At the r2SCAN level, magnesium lead tin selenide (Mg2Pb2SnSe5) in #139 (P = 2 GPa) shows a relative change in volume ΔV/V_0 of -3.706 %.

At the optB88-vdW level, Sc2PtCu2 intermetallic in #139 (uniaxial strain ε = -2.4% along [110]) shows an average DOS within approximately ±0.2 eV of the Fermi level of 0.413 states/eV per atom.

At the r2SCAN+SOC level, MgZn2F6 in P-31m shows an electron band mass of 0.50 m_e.

At the PBEsol+DMFT level, Ca2ReRh3 intermetallic in #166 shows a max. long-lived d moment (PM state) of 0.049 μ_B, a max. d-shell μ_inst of 1.160 μ_B and a quasi-particle mass in units of the bare band mass of 1.062.

According to HSE06, indium tin oxide (InSnO3) in #162 has an onset of the high-absorption region (α ≥ 10/μm) of 3.718 eV, an optical reflectivity at a wavelength of 589 nm of 11.81 %, a refractive index at 589 nm of 2.047, an extinction coefficient at 589 nm of 0.000, a refractive index at 193 nm of 1.742 and an extinction coefficient at 193 nm of 0.835.

According to r2SCAN, rubidium titanium fluoride (Rb2TiF5) in #123 has an atomic volume of 19.4 Å3/atom.

At the evGW0@r2SCAN level, In2GeF4 in #139 shows an onset of the high-absorption region (α ≥ 10/μm) of 3.166 eV, an optical reflectivity at a wavelength of 589 nm of 19.16 %, a refractive index at 589 nm of 2.557, an extinction coefficient at 589 nm of 0.000, a refractive index at 193 nm of 1.122 and an extinction coefficient at 193 nm of 1.339.

At the LDA level, MgTaRuIr intermetallic in #216 shows an atomic volume of 14.6 Å3/atom.

In the lab, C9H8INO2S (P-1) shows a = 4.313, b = 9.435, c = 13.821 Å (298 K, on the paper's own axes). At the r2SCAN+D3(BJ) level, C9H8INO2S in #2 (P = 3 GPa) shows a unit-cell parameter a of 4.019 angstrom, a b of 8.782 angstrom, a cell length c of 13.01 angstrom, a theoretical density of 2.374 g/cm3, an average nearest-neighbour interatomic distance of 1.241 angstrom and a shortest H nearest-neighbour distance of 1.084 angstrom.

At the PBEsol+U level, UOS in P4/nmm shows a total magnetic moment per atom of 0.67 μ_B/atom.

At the r2SCAN+rVV10 level, InBN2 in #12 shows an atomic volume of 10.9 Å3/atom.

At the PBEsol+DMFT level, D019 Fe3Sn in P63/mmc shows a max. long-lived d moment (PM state) of 1.885 μ_B, a max. d-shell μ_inst of 2.382 μ_B and a quasi-particle mass in units of the bare band mass of 5.135.